Calculations on Rh4As4SeS3 [R3] with GW (G0W0 from r2SCAN) yield a calculated bandgap of 1.87 eV.
With r²SCAN, we obtain for hexagonal BiOF [P6_3mc, No. 186] a calculated bandgap of 3.32 eV. Measurements on BiOF (P4/nmm) find a band gap of 3.6 eV (direct).
Calculations on orthorhombic FeCoNiPt [Pmmm, No. 47] with HSE06 yield a calculated bandgap of 0.00 eV.
Calculations on tetragonal NaAg4Br5 [I4/mmm, No. 139] ((001) in-plane biaxial strain of +1.6%, no out-of-plane cell relaxation) with vdW-DF-C09 yield a calculated bandgap of 0.96 eV.
With r2SCAN+rVV10, we obtain for 1T-PdS2 [P-3m1] a calculated bandgap of 0.00 eV. As measured, PdS2 (Pbca) has a band gap of 0.7 eV.
Calculations on trigonal Sn6STe5 [P-3m1, No. 164] (using the Pb6STe5 cell parameters) with HSE06 yield a calculated bandgap of 0.35 eV.
Calculations on trigonal TlScCdF6 [P312, No. 149] (using the CsScCdF6 cell parameters) with r²SCAN yield a calculated bandgap of 5.36 eV.
With mBEEF, we obtain for orthorhombic VIrO4 [Cmmm, No. 65] a calculated bandgap of 0.00 eV.